* Cd₂ZnO₃ [Cc], at p = 10 GPa: r2SCAN50 mean atomic volume 11.0 A^3/atom
* Ga₅Si [P6̄2m]: DFT-PBEsol mean atomic volume 17.2 A^3/atom
* Ti₂MoIr [Fm3̄m]: PET-OMAD-S (machine-learned potential) mean atomic volume 14.7 A^3/atom
* VTaO₄ [I4₁md]: DFT-r2SCAN mean atomic volume 11.0 A^3/atom
* Zn₂Ga₃AlO₈ [R3̄m], (0001) plane strained biaxially by +1.5%: SevenNet-l3i5 (machine-learned potential) mean atomic volume 10.8 A^3/atom
* MgBi₂ZrO₆ [R3̄]: DFT (LDA) mean atomic volume 13.2 A^3/atom
* CSi₇ [P4̄m2]: PET-OMAD-S (machine-learned potential) mean atomic volume 17.2 A^3/atom
* MgZn₃O₄ [P4̄m2]: DFT (LDA) mean atomic volume 11.3 A^3/atom
* LiIr [P6̄m2]: SevenNet-l3i5 (machine-learned potential) mean atomic volume 13.6 A^3/atom; vs experiment: volume = 13.36 Å³/atom (diffraction)
* LaAu₂Cd₂ [Fmmm]: DFT-r2SCAN mean atomic volume 23.5 A^3/atom
* Na₂AcLuSe₄ [P2/m]: DFT-r2SCAN mean atomic volume 27.7 A^3/atom
* K₃Tl₂InO₆ [C2/m]: MACE-MPA-0 (machine-learned potential) mean atomic volume 16.0 A^3/atom
* PtSi₄C₄Sn [P3m1]: r2SCAN-L mean atomic volume 12.8 A^3/atom
* CsLi₂Au₃Br₆ [C2/m]: DFT-r2SCAN mean atomic volume 33.4 A^3/atom
* Al₃AsSb₂ [I4̄m2], +1.5% [001] uniaxial strain: r2SCAN+rVV10 mean atomic volume 27.2 A^3/atom
* Pt₅PdSi₃ [Amm2]: DFT-r2SCAN mean atomic volume 14.5 A^3/atom
* Ag₂In₂Se₃S [C2]: PET-OMat-S (machine-learned potential) mean atomic volume 28.0 A^3/atom
* HgBe₃S₃Se [R3m], -1% [112̄0] uniaxial strain: vdW-DF2 mean atomic volume 18.8 A^3/atom
* Ca₂NiAuIn₄ [Amm2]: DFT-HSE06 mean atomic volume 22.8 A^3/atom
* Ru₂PdSi₂ [P4/mbm]: GAM mean atomic volume 13.0 A^3/atom
* MgCu₂Cd [Fm3̄m]: DFT-r2SCAN mean atomic volume 15.3 A^3/atom
* MgCdSi2Sb4 [I-4]: PET-OMAD-S (machine-learned potential) mean atomic volume 29.8 A^3/atom
* BBr₃ [P6₃/m], at p = 1 GPa: HSE06+D3 mean atomic volume 29.6 A^3/atom; vs experiment: BBr3 (P63/m) at ambient pressure: volume = 30.65 Å³/atom (diffraction)
* Cs₂AlF₅ [P4/mmm]: sX-LDA mean atomic volume 19.0 A^3/atom; vs experiment: Cs2AlF5 (Pmn21): volume = 19.29 Å³/atom (295 K, diffraction)